Crystal, Space group, measured, Method, Remark, Result
Cs2Zn3S4, Ibam, -, r²SCAN+rVV10, -, electron effective mass m* 0.37 m0
Ba2La2NiTe2O12, R-3, -, r²SCAN+U, -, La NQCC (absolute value) 22.1 MHz; highest pure quadrupole resonance frequency of lanthanum 4.74 MHz; electric field gradient (EFG) Vzz at nickel nuclei 0.113 ×10²¹ V/m²; EFG asymmetry (Ni) 0.50; Ni NQCC (absolute value) 0.443 MHz; highest pure quadrupole resonance frequency of nickel 0.231 MHz
YPdIn, Pnma, -, r²SCAN, -, first-neighbor distance r(Pd–In) 2.74 Å; first-neighbor distance r(Y–Pd) 2.91 Å
PrPd2Al, Pnma, -, r²SCAN, -, Al NQCC (absolute value) 7.11 MHz; highest pure quadrupole resonance frequency of aluminum 2.13 MHz
RhAuBi4, C2/c, -, r²SCAN+rVV10, -, formation energy from the elements -0.04 eV per atom
BaWS4, I41/a, -, r²SCAN+rVV10 shifted to the HSE06 gap, -, refractive index at 589 nm (E ⊥ c) 2.81; nc(589 nm) 2.84
ScCo4Zn, F-43m, -, r²SCAN, -, R(450 nm) 57 %; R(550 nm) 59 %; R(633 nm) 68 %; R(650 nm) 68 %
La3Ga2Al9, Immm, -, r²SCAN, -, real dielectric function ε1(633 nm) -7.2; dielectric loss factor ε″ at 633 nm wavelength 29
Ba2BiSbTe5, Cmc21, -, r²SCAN+rVV10, -, mean Bader charge on barium atoms 1.41 e; mean Bader charge on bismuth atoms 0.84 e; mean Bader charge on antimony atoms 0.54 e; mean Bader charge on tellurium atoms -0.84 e
Li5URh6, Cmmm, -, r²SCAN, -, formation energy from the elements -0.34 eV per atom
Tb6RhBr10, P-1, -, HSE, 4f levels left out, calculated minimum vertical gap between the valence and conduction bands 0.53 eV
zirconium disilicide (ZrSi2), Cmmm, ZrSi2 (Cmcm): volume = 16.71 Å³/atom (diffraction), r²SCAN, -, volume 17.0 Å³/atom
NaNiPaTe3, P21/m, -, r²SCAN+rVV10, -, magnetization 0.006 T; spin polarization P at the Fermi energy 69 %
Rb3SmY2S6, C2/m, -, r²SCAN+rVV10, -, electric field gradient (EFG) Vzz at yttrium nuclei 2.00 ×10²¹ V/m²; EFG asymmetry (Y) 0.01
FeRh5In4, P4/mmm, -, r²SCAN, -, Fe 3d electron count per atom (filled states) 6.3; occupied Fe 3d band centre relative to EF -4.11 eV; Rh 4d electron count per atom (filled states) 8.5; occupied Rh 4d band centre relative to EF -2.59 eV; In 5s electron count per atom (filled states) 1.0; occupied In 5s band centre relative to EF -6.98 eV
NpSe4Cl6, P-1, -, HSE, -, calculated energy gap 1.88 eV
MoRh6Pt2, C2/m, -, r²SCAN, -, Mo 4d contribution to N(EF) in states per eV per Mo atom 0.49; Rh 4d contribution to N(EF) in states per eV per Rh atom 1.06; Pt 5d contribution to N(EF) in states per eV per Pt atom 0.75
GaC3H7S2, P-1, -, r²SCAN+rVV10, -, electron m* at 17° relative to [1−1−1] 0.53 m0; electron m* at 3° relative to [11−1] 0.73 m0; electron m* at 20° relative to [1−11] 2.1 m0
MoGaGe, Fdd2, -, r²SCAN, -, first-neighbor distance r(Ga–Ge) 2.59 Å; first-neighbor distance r(Mo–Ga) 2.61 Å
VSiO3, C2/c, -, r²SCAN+U, -, elastic tensor component C11 257 GPa; elastic tensor component C12 113 GPa; elastic tensor component C13 88.6 GPa; elastic tensor component C22 225 GPa; elastic tensor component C23 95.4 GPa; elastic tensor component C33 287 GPa
CaSiSe3, P21/c, -, r²SCAN+rVV10, -, average volume of calcium atoms by Bader partitioning 15.1 Å³; average volume of silicon atoms by Bader partitioning 8.5 Å³; average volume of selenium atoms by Bader partitioning 38.7 Å³
LaPt2CuAl, I-4m2, -, r²SCAN, -, color coordinate L* 77; CIE 1976 a* coordinate 3; CIE b* 1; C* value in CIELAB color space 3
Ti3Ir2Ge3, P-62m, -, r²SCAN, -, electric field gradient (EFG) Vzz at titanium nuclei 5.62 ×10²¹ V/m²; EFG asymmetry (Ti) 0.17; Ti NQCC (absolute value) 33.5 MHz; highest pure quadrupole resonance frequency of titanium 7.17 MHz; electric field gradient (EFG) Vzz at germanium nuclei -9.26 ×10²¹ V/m²; EFG asymmetry (Ge) 0.74
Sc2Co2Si, C2/c, -, HSE, -, largest sphere-integrated Co moment magnitude 1.36 μ_B; largest sphere-integrated Sc moment magnitude 0.17 μ_B